Simulation summary

cubic Pd$_{2}$Ra (space group Fd-3m, cubic) / r2SCAN / V/N: 22.6 Å3/atom
tetragonal InCuCs$_{2}$Cl$_{6}$ (space group I4/mmm, tetragonal) / r2SCAN+rVV10 / V/N: 26.3 Å3/atom
orthorhombic LiI (space group Cmcm, orthorhombic) / r2SCAN+rVV10 / V/N: 29.7 Å3/atom; vs observed: LiI (Fm-3m): volume 27.00 Å³/atom (diffraction)
Y2MnCrO6 (space group P21/c) / r2SCAN+U / V/N: 11.1 Å3/atom
orthorhombic PtTbGe$_{2}$ (space group Immm, orthorhombic) / r2SCAN / V/N: 19.3 Å3/atom; vs observed: volume 19.14 Å³/atom (diffraction)
hexagonal MnScC$_{2}$ (space group P6$_{3}$/mmc, hexagonal) / r2SCAN / V/N: 10.6 Å3/atom
KCoPt3O8 (space group Cm), no spin / r2SCAN / V/N: 11.5 Å3/atom
GdPt4Pb (space group F-43m) / r2SCAN / V/N: 18.8 Å3/atom
cubic SnPdMn$_{2}$ (space group F-43m, cubic) / PBE / V/N: 16.1 Å3/atom
monoclinic LiB$_{2}$H$_{7}$ (space group Cc, monoclinic) / PBE / V/N: 10.0 Å3/atom
cubic CeCs$_{2}$I$_{6}$ (space group Fm-3m, cubic) / r2SCAN+rVV10 / V/N: 45.8 Å3/atom
monoclinic AlLi$_{3}$S$_{3}$ (space group P2$_{1}$, monoclinic) / r2SCAN+rVV10 / V/N: 17.6 Å3/atom
NiAs-type SnCu / r2SCAN+rVV10 / V/N: 18.3 Å3/atom; vs observed: volume 19.33 Å³/atom (diffraction)
RhPSe (space group Pmn21) / r2SCAN / V/N: 17.0 Å3/atom
tetragonal SnIn$_{2}$ZnN$_{4}$ (space group P-42m, tetragonal) / r2SCAN / V/N: 14.5 Å3/atom
tetragonal ReTiBa$_{2}$O$_{6}$ (space group P4/mmm, tetragonal) / r2SCAN / V/N: 12.9 Å3/atom